Within DFT-PBEsol, Ta3Sb in Pm-3n is found to have a V/N of 18.0 Å³ per atom. In the lab, it shows a volume of 18.24 Å³/atom (diffraction). BaMoP2O8 in C2/m was studied in MACE-MPA-0 (machine-learned potential), where its V/N equals 15.0 Å³ per atom. When it is measured, the volume is 14.06 Å³/atom (diffraction). Within DFT-PBE, tungsten disilicide in Fm-3m, No. 225 is found to have a V/N of 17.0 Å³ per atom. In experiments on WSi2 (I4/mmm), the volume is 13.48 Å³/atom (diffraction). CdZnSSe in P3m1, No. 156 ((0001) plane strained biaxially by -1%) was studied in PET-OMAD-S (machine-learned potential), where its V/N equals 23.2 Å³ per atom. CoCu in P-6m2, No. 187 was studied in DFT-PBEsol, where its V/N equals 10.9 Å³ per atom. Mg6LuSc in P-6m2 was studied in DFT-PBEsol, where its V/N equals 23.0 Å³ per atom. Within DFT-PBEsol, Cd3SeTe2 in Imm2, No. 44 is found to have a V/N of 31.8 Å³ per atom. Within MACE-MPA-0 (machine-learned potential), GeSi9 in I-4 is found to have a V/N of 20.7 Å³ per atom. Within SevenNet-0 (machine-learned potential), TaNbP2 in Pmm2, No. 25 is found to have a V/N of 16.1 Å³ per atom. Within rev-vdW-DF2, W2Mo2STe7 in Cm is found to have a V/N of 24.6 Å³ per atom. Within PET-OMat-S+D3(BJ) (machine-learned potential), WMoSe4 in P-6m2 (+4.5% biaxial strain in the (0001) plane) is found to have a V/N of 21.3 Å³ per atom. Within DFT-PBEsol, silica in C2/c, No. 15 (uniaxial strain ∥ [100]: -1.5%) is found to have a V/N of 15.4 Å³ per atom. In the lab, unstrained SiO2 (P3121) shows a volume of 12.58 Å³/atom (diffraction). Within DFT (LDA), PbRu2HfO6 in P4/mmm, No. 123 is found to have a V/N of 11.3 Å³ per atom. Within DFT-PBEsol, EuNb2O6 in P4/mmm, No. 123 (uniaxial strain ∥ [001]: +1%) is found to have a V/N of 13.6 Å³ per atom. Within MACE-MPA-0 (machine-learned potential), clinoenstatite-type magnesium metagermanate is found to have a V/N of 11.3 Å³ per atom. Measurements on it find a volume of 10.88 Å³/atom (293 K, diffraction). Within DFT-PBEsol, InGa3Al2P6 in P-4m2, No. 115 ((110) plane strained biaxially by -2%) is found to have a V/N of 20.6 Å³ per atom. Sc2MnO3S in P-6m2, No. 187 was studied in PET-OMat-S (machine-learned potential) (remark: doubtful: it relaxed to a cell whose proportions differ from the given one's by over 8%), where its V/N equals 17.8 Å³ per atom. Within DFT-PBEsol, Ru4Ge3Sn in R3, No. 146 ((0001) plane strained biaxially by +1.6%) is found to have a V/N of 15.1 Å³ per atom. Hg5S2Se2Te in I-4m2, No. 119 (Imm2 ordering, 57% unlike pairs) was studied in PET-OMat-S (machine-learned potential), where its V/N equals 30.4 Å³ per atom. Ta3WC2N2 in Cm, No. 8 ((100) plane strained biaxially by -2.4%) was studied in PET-OMAD-S (machine-learned potential), where its V/N equals 10.3 Å³ per atom. Within DFT-r2SCAN, SrMgBr4 in P4/mmm is found to have a V/N of 30.1 Å³ per atom. Within optB88-vdW, ZrMoN2 in R-3m, No. 166 is found to have a V/N of 11.1 Å³ per atom. Within PET-OMAD-S (machine-learned potential), TiWTa2 in C2/c, No. 15 is found to have a V/N of 16.7 Å³ per atom. Within DFT-PBEsol, Zr3Si3N8 in R-3m is found to have a V/N of 10.8 Å³ per atom. Within CHGNet 0.3.0 (machine-learned potential), Ga2Al3N5 in I-4m2, No. 119 (pressure: 6 GPa) is found to have a V/N of 10.7 Å³ per atom. Within SevenNet-l3i5 (machine-learned potential), Nb2WVO8 in Cmm2, No. 35 is found to have a V/N of 12.2 Å³ per atom. Within r2SCAN+rVV10, SnMoS4 in P-6m2, No. 187 is found to have a V/N of 20.2 Å³ per atom. TaSi5C6 in P3m1, No. 156 was studied in GFN1-xTB (tight binding), where its V/N equals 11.7 Å³ per atom. AsIn3O6 in R3, No. 146 was studied in DFT-PBEsol, where its V/N equals 12.7 Å³ per atom. ScBN2 in P3m1, No. 156 was studied in rev-vdW-DF2, where its V/N equals 9.3 Å³ per atom. Ge3C in P3m1 was studied in PET-OMAD-S (machine-learned potential), where its V/N equals 16.8 Å³ per atom. Hg5S3SeTe in Imm2 was studied in PET-OMat-S+D3(BJ) (machine-learned potential), where its V/N equals 28.4 Å³ per atom.